First-principles data

| Crystal | Space group | Theory | Remark | Result | observed |
|---|---|---|---|---|---|
| perovskite KCuF₃ | I4/mcm | RPBE | the highest polar mode's | TO phonon frequency at Γ 463 cm-1 | - |
| L12 NbRh₃ | - | BEEF-vdW | - | c33 377 GPa; c44 174 GPa; c66 174 GPa | - |
| perovskite SmCrO₃ | - | PBE0 | in its own antiferromagnetic order; 4f moments left out | magnetization M 0.00 Bohr magnetons per atom | - |
| trippkeite (CuAs₂O₄) | - | vdW-DF3-opt2, Reuss's bound, as under hydrostatic pressure | - | incompressibility 30 GPa | - |
| Sc₂Co | I4/mcm | HSEsol | - | spin magnetic moment of Sc 0.00 μ_B; spin magnetic moment of Co 1.46 μ_B | - |
| rocksalt EuS | Fm-3m | vdW-DF3-opt2 | - | magnetization M 3.47 Bohr magnetons per atom | saturation moment per atom = 3.48 μB (NaCl type) |
| YB₆ | Pm-3m | r²SCAN+rVV10 | - | incompressibility 181 GPa | bulk modulus = 165.9 GPa (cubic CaB6-type, 300 K, synchrotron X-ray diffraction in diamond anvil cell) |
| layered perovskite Sr₂RuO₄ | I4/mmm | MS2 | - | c33 247 GPa; c44 63.9 GPa; c66 50.6 GPa | C33 = 257.2 GPa (tetragonal layered perovskite, single crystal, 4 K, resonant ultrasound spectroscopy), C44 = 69.5 GPa (tetragonal layered perovskite, single crystal, 4 K, resonant ultrasound spectroscopy), C66 = 65.5 GPa (tetragonal layered perovskite, single crystal, 4 K, resonant ultrasound spectroscopy) |